r2SCAN+U predicts that Cr8InY7Te8O48 (#2) has a calculated band gap of 2.83 eV.
r2SCANh predicts that Al24Ga7AsN32 (#8) has a calculated band gap of 2.57 eV.
DFT-HSE06 predicts that C2HN7O6 (#14) has a calculated band gap of 4.81 eV.
DFT-HSE06 predicts that AlY15Ge16O56 (#8) has a calculated band gap of 5.11 eV.
HSE06 with spin-orbit coupling predicts that BiGaO4 (bismuth gallium oxide) (#65) has a calculated band gap of 0.90 eV.
DFT-HSE06 predicts that Tm3ZnN (thulium zinc nitride) (#62) (remark: 4f levels left out) has a calculated band gap of 0.00 eV.
DFT-HSE06 predicts that ordered CdTe0.5Se0.5 (#122) has a calculated band gap of 1.42 eV.
DFT-HSE06 predicts that double perovskite TaInBa2O6 has a calculated band gap of 5.95 eV.
an optimally tuned hybrid with spin-orbit coupling predicts that InBa2O3F (#129) has a calculated band gap of 4.37 eV. As measured, InBa2O3F (P4/nmm) has a band gap of 4.28 eV (powder, diffuse reflectance).
DFT-r2SCAN predicts that Hf8Cr8CuAg7S32 (#42) has a calculated band gap of 0.96 eV.
r2SCAN+rVV10 predicts that Cs4InI5 (cesium indium iodide) (#166) has a calculated band gap of 3.58 eV.
DD-r2SCANH with spin-orbit coupling gives CaLaGa3O7 (Cmm2) a calculated band gap of 6.42 eV.
DFT-HSE06 predicts that inverse perovskite Ba3GeO (#62) has a calculated band gap of 0.58 eV. Experimentally, it has a band gap of 0.58 eV (orthorhombic inverse perovskite, ceramic, 300 K, diffuse reflectance).
DFT-HSE06 gives CuMg2GaS4 (copper magnesium gallium sulfide) (#121) a calculated band gap of 2.97 eV.
DFT-HSE06 gives AlSb3O6 (Cmc21) a calculated band gap of 4.24 eV.
HSE06+D3 gives MgCu2P2S6 (#146) a calculated band gap of 3.76 eV.